Simulation summary

| crystal | space group | case | functional | result | measured |
|---|---|---|---|---|---|
| Sr3NbTi2O9 | P4/mmm, tetragonal | - | DFT-PBE | lattice parameter a 3.987 Å; c-axis lattice parameter 11.96 Å; theoretical density 5.202 g cm⁻³; mean nearest-neighbor separation 2.135 Å | - |
| SnO | Cmc21 | at 1 GPa | PBE+D3(BJ) | lattice parameter a 4.591 Å; lattice parameter b 5.047 Å; c-axis lattice parameter 11.69 Å; theoretical density 6.607 g cm⁻³; mean nearest-neighbor separation 2.165 Å; shortest Sn nearest-neighbour distance 2.165 Å | SnO (Cmc21): a = 5, b = 5.72, c = 11.12 Å (diffraction, on the paper's own axes); SnO (P4/nmm) at ambient pressure: density 6.45 g/cm³ (given as specific gravity) |
| CoNiSi4 | C2/m | -1.5% biaxial strain in the (010) plane | DFT-PBE | lattice parameter a 12.43 Å; lattice parameter b 3.846 Å; c-axis lattice parameter 6.497 Å; theoretical density 4.995 g cm⁻³; mean nearest-neighbor separation 2.293 Å; shortest Si nearest-neighbour distance 2.274 Å | - |
| chalcopyrite silver selenogallate | I-42d, tetragonal | - | DFT-PBEsol | lattice parameter a 5.917 Å; c-axis lattice parameter 11.11 Å; theoretical density 5.733 g cm⁻³; mean nearest-neighbor separation 2.470 Å | a = 5.985, c = 10.9 Å (chalcopyrite, 298 K), density 5.84 g/cm³ (chalcopyrite, X-ray) |
| Hf3CN2 | P-3m1, trigonal | - | DFT-PBE | lattice parameter a 3.240 Å; c-axis lattice parameter 7.907 Å; theoretical density 13.30 g cm⁻³; mean nearest-neighbor separation 2.268 Å | - |
| TiO2-II | Pbcn | -1% uniaxial strain along [010] | DFT-PBE | lattice parameter a 4.600 Å; lattice parameter b 5.520 Å; c-axis lattice parameter 4.940 Å; theoretical density 4.229 g cm⁻³; mean nearest-neighbor separation 1.881 Å; shortest Ti nearest-neighbour distance 1.881 Å | TiO2 (Pbcn): a = 4.531, b = 5.501, c = 4.906 Å (powder, on the paper's own axes); unstrained TiO2 (TiO2 II (α-PbO2 type), Pbcn): density 4.329 g/cm³ |
| InAlPAs | Pmm2, orthorhombic | at p = 0.5 GPa | DFT-PBE | lattice parameter a 4.097 Å; lattice parameter b 4.127 Å; c-axis lattice parameter 5.831 Å; theoretical density 4.172 g cm⁻³; mean nearest-neighbor separation 2.470 Å; shortest In nearest-neighbour distance 2.570 Å | - |
| Co2SiGe | P4/mmm | - | DFT-PBEsol | lattice parameter a 4.011 Å; c-axis lattice parameter 2.808 Å; theoretical density 8.034 g cm⁻³; mean nearest-neighbor separation 2.448 Å; shortest Co nearest-neighbour distance 2.448 Å; largest Co–ligand distance in the first coordination shell 2.448 Å | - |
| SnGeSi2O8 | Cmm2, orthorhombic | [100] axis strained uniaxially by -1% | DFT-PBE | lattice parameter a 6.143 Å; lattice parameter b 6.341 Å; c-axis lattice parameter 5.829 Å; theoretical density 5.492 g cm⁻³; mean nearest-neighbor separation 1.828 Å; shortest Si nearest-neighbour distance 1.778 Å | - |
| Hf2Nb2Mo2C5 | Cm, monoclinic | - | DFT-r2SCAN | lattice parameter a 5.543 Å; lattice parameter b 9.384 Å; c-axis lattice parameter 5.537 Å; theoretical density 9.778 g cm⁻³; mean nearest-neighbor separation 2.122 Å; β angle of the conventional unit cell 110.4 ° | - |
| Na3LiFe4O8 | P1, triclinic | - | DFT-PBE | lattice parameter a 5.356 Å; lattice parameter b 5.670 Å; c-axis lattice parameter 6.944 Å; theoretical density 3.365 g cm⁻³; mean nearest-neighbor separation 1.952 Å | - |
| ordered Hf0.5Zr0.5O2 | C2/m, monoclinic | - | DFT-PBE | lattice parameter a 11.96 Å; lattice parameter b 3.605 Å; c-axis lattice parameter 6.245 Å; theoretical density 8.361 g cm⁻³; mean nearest-neighbor separation 2.205 Å; β angle of the conventional unit cell 100.0 ° | - |